Calculations on La2Y2In2O (space group I4/mmm) with HSEsol yield an atomic volume of 26.6 Å³/atom.
With r²SCAN+D4, we obtain for monoclinic C₄H₁₂Br₄CuN₂ (space group C2/c, monoclinic) (under 6 GPa) an atomic volume of 9.8 Å³/atom.
When unstrained WN (P-6m2) is measured, the volume is 10.23 Å³/atom (diffraction). With PET-OMAD-S (machine-learned potential), we obtain for hexagonal WN (space group P6̄m2, hexagonal) (+4.5% strain applied along the [0001] axis) an atomic volume of 10.2 Å³/atom.
With TPSS, we obtain for cubic magnesium tin nitride (MgSn₃N) (space group Pm3̄m, cubic) an atomic volume of 22.0 Å³/atom.
With DFT (PBEsol), we obtain for tetragonal gold germanide (Au₄Ge) (space group P4/nbm, tetragonal) an atomic volume of 18.1 Å³/atom.
With PBEsol+D3(BJ)-ATM, we obtain for orthorhombic Ag₂SnS₂Te (space group Imm2, orthorhombic) an atomic volume of 25.4 Å³/atom.
With r2SCAN meta-GGA, we obtain for orthorhombic Ba-Zn-Ag-Al compound Ba₄ZnAg₂Al (space group Pmm2, orthorhombic) (0% unlike-species pairs, Pmm2 ordering) an atomic volume of 36.5 Å³/atom.
In experiments on BiFeO3 (R3c) at ambient pressure, the volume is 12.40 Å³/atom (10 K, diffraction). Calculations on orthorhombic BiFeO₃ (under 2 GPa) with DFT (PBEsol) (remark: not the ground state; doubtful) yield an atomic volume of 11.1 Å³/atom.
Calculations on tetragonal GaScB₂N₄ (space group I4̄m2, tetragonal) with optB88-vdW yield an atomic volume of 10.3 Å³/atom.
Calculations on Ta3Cr3Ge2 (space group R32) with r2SCAN meta-GGA yield an atomic volume of 14.4 Å³/atom.
With EAM (force field), we obtain for monoclinic Fe-Co-Pd-Ni compound FeCoPdNi (space group P2/m, monoclinic) (+0.5% (001) biaxial strain) an atomic volume of 12.3 Å³/atom.
With HSE12s, we obtain for orthorhombic Co₂BC₃ (space group Fmmm, orthorhombic) (remark: doubtful: it relaxed to a cell whose proportions differ from the given one's by over 8%) an atomic volume of 8.5 Å³/atom.